{"compound": "Ba2 Cu1 O2 Te1", "space_group": "P4/mmm", "method": "PET-OMat-S (machine-learned potential)", "volume per atom [Å³/atom]": 23}
{"compound": "F3 Li1 V1", "space_group": "R3̄", "system": "-4.5% (0001) biaxial strain", "method": "WC", "largest local spin magnetic moment μ_spin [μ_B]": 1.980}
{"compound": "ε-Hf₃N₂", "method": "MACE-MPA-0 (machine-learned potential)", "volume per atom [Å³/atom]": 14}
{"compound": "Al2 Ga1 P3", "space_group": "P3m1", "system": "keeping the GaAl₂As₃ lattice", "method": "GW (G0W0@PBE)", "theoretical smallest direct gap [eV]": 1.897}
{"compound": "TiHfCN", "space_group": "Cm", "system": "-0.75% uniaxial strain along [010]", "method": "DFT-PBEsol", "near-Fermi-level density of states (DOS, window half-width ≈ 0.4 eV) [states/eV per atom]": 0.280, "strain energy E_s [meV/atom]": 0.943, "uniaxial normal stress (compression negative) [GPa]": -3.598}
{"compound": "Cs1 F6 Hf1 Rb1", "space_group": "P3m1", "method": "HSE06@PBE", "theoretical E_gap [eV]": 9.6}
{"compound": "Li2 Nb1 O6 Ta1", "space_group": "R3̄", "system": "+2% (0001) biaxial strain", "method": "PET-OMat-S (machine-learned potential)", "strain energy E_s [meV/atom]": 5.911, "avg. in-plane stress (+ = tension) [GPa]": 4.319}
{"compound": "Ba1 O6 Sr1 Ti2", "space_group": "P4/mmm", "system": "-1.5% (001) biaxial strain", "method": "DFT (LDA)", "theoretical E_gap [eV]": 1.7, "measured": "Ba0.5Sr0.5TiO3 (alloy, Pm-3m): optical gap = 3.2 eV (film, spin-coated at 8000 rpm on Si(100), annealed 850 C, reflectance Tauc plot)"}
{"compound": "C2 Ge1 Si11", "space_group": "R3m", "system": "+1.2% (0001) biaxial strain", "method": "DFT-PBEsol", "near-Fermi-level density of states (DOS, window half-width ≈ 0.4 eV) [states/eV per atom]": 0.108, "strain energy E_s [meV/atom]": 2.882, "avg. in-plane stress (+ = tension) [GPa]": 2.240}
{"compound": "S3 Se3 Sn2 Ti1", "system": "nanosheet, uniaxial ε = +0.5% along the shortest lattice translation", "method": "DFT-HSE06", "theoretical E_gap [eV]": 0.9}
{"compound": "Fe4 Ni1", "space_group": "I4/mmm", "method": "DFT-PBEsol", "remark": "doubtful", "near-Fermi-level density of states (DOS, window half-width ≈ 0.2 eV) [states/eV per atom]": 1.217, "spin polarisation of the electronic states near the Fermi level [%]": -46.84}
{"compound": "Al2 Nb1 Ni1", "space_group": "I4̄m2", "system": "-1.5% (001) biaxial strain", "method": "MACE-MPA-0 (machine-learned potential)", "volume per atom [Å³/atom]": 15}
{"compound": "Re1 S1 Se1", "space_group": "R3m", "method": "PW91", "electronic DOS g(E_F) [states/eV per atom]": 0.701, "mean magnitude of the group velocity on the Fermi surface [10⁵ m/s]": 3.734}
{"compound": "Nb3 O8 Ti1", "space_group": "Immm", "system": "at 8 gigapascals", "method": "DFT-PBEsol", "near-Fermi-level density of states (DOS, window half-width ≈ 0.4 eV) [states/eV per atom]": 0.508}
{"compound": "Se2 Ta1", "system": "nanosheet", "method": "DFT-r2SCAN", "near-Fermi-level density of states (DOS, window half-width ≈ 0.2 eV) [states/eV per atom]": 0.760}
{"compound": "Ni1 Sc1 Zn2", "space_group": "Fm3̄m", "method": "PW91", "near-Fermi-level density of states (DOS, window half-width ≈ 0.2 eV) [states/eV per atom]": 0.496, "mean magnitude of the group velocity on the Fermi surface [10⁵ m/s]": 4.871}
{"compound": "O1 Sn1", "space_group": "P6₃mc", "method": "SevenNet-0 (machine-learned potential)", "remark": "doubtful: it includes the strain energy of another functional's geometry", "ΔE_f [eV atom⁻¹]": -0.9, "measured": "O1 Sn1 (tetragonal, P4/nmm): formation enthalpy = -280.71 kJ/mol (298 K)"}
{"compound": "1T-HfSe₂", "space_group": "P3̄m1", "method": "PBE+D3(BJ)", "min. optical phonon freq. at Γ (imag. as negative) [1/cm]": 97.93}
{"compound": "HfZr3S8", "space_group": "I-42m", "system": "at 1.5 GPa", "method": "DFT-PBE", "change in cell volume [%]": -1.725}
{"compound": "O6 Sc2 Sr1 Ti1", "space_group": "R32", "method": "DFT-PBEsol", "electron band mass [m₀]": 1.06}
{"compound": "Re1 S2 Te2 W1", "space_group": "P6̄m2", "method": "MS2", "remark": "doubtful: it includes the strain energy of another functional's geometry", "ΔE_f [eV atom⁻¹]": -0.3}
{"compound": "Ti2PtNiSi2", "space_group": "Pmn21", "system": "+1.5% biaxial strain in the (010) plane", "method": "SCAN", "volume per atom [Å³/atom]": 14}
{"compound": "Cl1 K1 P1 Ti1", "space_group": "R3m", "system": "under uniaxial strain of -1.5% in the [0001] direction", "method": "PET-OMat-S (machine-learned potential)", "strain energy E_s [meV/atom]": 0.947, "uniaxial normal stress (compression negative) [GPa]": -0.855}
{"compound": "Bi2 Ca1 Mn1", "space_group": "I4̄m2", "system": "under uniaxial strain of +4.5% in the [100] direction", "method": "DFT-PBE", "largest local spin magnetic moment μ_spin [μ_B]": 3.993, "measured": "Bi2 Ca1 Mn1 (P4/nmm): ordered moment = 3.73 μB (for Mn, at 10 K, by neutron diffraction, on a powder)"}
{"compound": "Al1 Ca1 O4 Y1", "space_group": "I4mm", "method": "DFT-PBEsol", "remark": "doubtful: it includes the strain energy of another functional's geometry", "ΔE_f [eV atom⁻¹]": -3.4}
{"compound": "Mn1 Pb1 Se2", "space_group": "I4₁/amd", "method": "DFT-PBEsol", "largest local spin magnetic moment μ_spin [μ_B]": 4.370}
{"compound": "Hg3 S2 Se3 Te1 Zn3", "space_group": "P31m", "method": "DFT-PBE", "ΔE_f [eV atom⁻¹]": -0.4}
{"compound": "MgZn3O4", "space_group": "Pmm2", "system": "at 5 GPa", "method": "DFT-PBEsol", "remark": "doubtful", "ε_∞ (isotropic average)": 4.384, "directionally averaged long-wavelength refractive index": 2.094}
{"compound": "Ge2 Sb1 Sc1 Te5", "space_group": "P3m1", "method": "DFT (LDA)", "volume per atom [Å³/atom]": 28}
{"compound": "Li3PO4", "space_group": "Pmn21", "system": "on the lattice of Li3VO4", "method": "DFT-PBEsol", "min. optical phonon freq. at Γ (imag. as negative) [1/cm]": 148.9, "ε_∞ (isotropic average)": 2.517, "directionally averaged long-wavelength refractive index": 1.587, "measured": "unstrained Li3PO4 (Pmn21): refractive index = 1.557 (at 589 nm, middle principal value, optical mineralogy)"}
{"compound": "1T'-TaTe₂", "space_group": "C2/m", "system": "-4.5% uniaxial deformation along [100], cell otherwise fixed", "method": "DFT (LDA)", "near-Fermi-level density of states (DOS, window half-width ≈ 0.2 eV) [states/eV per atom]": 0.348}
{"compound": "Ba4 In1 Nb1 O8", "space_group": "C2/m", "system": "at 6 gigapascals", "method": "DFT-r2SCAN", "volume per atom [Å³/atom]": 16}